PdGeSe (space group Pca21, orthorhombic) by r²SCAN+rVV10 => ΔE_f -0.45 eV/atom
PmAu4Zn2 (space group I4/mmm, tetragonal) by PBEsol => ΔE_f -0.53 eV/atom
KHf2Se6 (space group Immm, orthorhombic) by r²SCAN+rVV10 => ΔE_f -1.31 eV/atom
Mn2TcO4 (space group Imma, orthorhombic) by r²SCAN+U => ΔE_f -1.91 eV/atom
Rb2SnI4 (space group Cmce) by r²SCAN+rVV10 => ΔE_f -1.18 eV/atom
Ba3Mn4Ni2P6 (space group I4/mmm) by r2SCAN => ΔE_f -0.99 eV/atom
Cs3NiO2(O2)2 (space group P-1) by r²SCAN+U => ΔE_f -1.10 eV/atom
ZrVF6 (space group Imma, orthorhombic) by r²SCAN+U => ΔE_f -3.57 eV/atom
Rb3BAs2 (space group C2/c, monoclinic) by HSEsol => ΔE_f -0.38 eV/atom
LaWO4Br (space group P-1) by r2SCAN => ΔE_f -2.77 eV/atom
scheelite SrWO4 (space group I41/a) by r2SCAN => ΔE_f -2.89 eV/atom [experiment: formation enthalpy = -2.832 eV/atom (298 K, Barin's thermochemical tables)]
Cs2GeSe3 (space group C2/m, monoclinic) by PBE => ΔE_f -0.92 eV/atom
Cs2CuO2 (space group I4/mmm, tetragonal) by HSE06 => ΔE_f -0.95 eV/atom
MgS2O7 (space group P-1, triclinic) by PBE => ΔE_f -1.63 eV/atom
CsVMoCl6 (space group P3m1, trigonal) by r²SCAN+U => ΔE_f -1.65 eV/atom
Li2Ca3Sb4 (space group P21/c, monoclinic) by r²SCAN+rVV10 => ΔE_f -0.92 eV/atom
GdCl3 (space group Cmcm) by r2SCAN => ΔE_f -2.60 eV/atom [experiment: GdCl3 (P63/m): formation enthalpy = -245 kcal/mol (298 K)]
URuGe (space group Pnma, orthorhombic), spin-unpolarized by r2SCAN => ΔE_f -0.42 eV/atom
ZnPtF6 (space group R-3, rhombohedral) by PBE => ΔE_f -1.72 eV/atom
TlOH (space group R3m) by rev-vdW-DF2 => ΔE_f -0.79 eV/atom [experiment: TlOH (phase not stated): formation enthalpy = -57.44 kcal/mol (298 K)]
NiMnS2 (space group P3m1, trigonal) by r2SCAN => ΔE_f -0.68 eV/atom
MgTi4N2 (space group R-3m, rhombohedral) by r2SCAN => ΔE_f -1.18 eV/atom
Sc(OH)2Br (space group Pnma, orthorhombic) by r²SCAN+rVV10 => ΔE_f -2.07 eV/atom
Hg6Si3Te11 (space group P1, triclinic) by r2SCAN => ΔE_f -0.12 eV/atom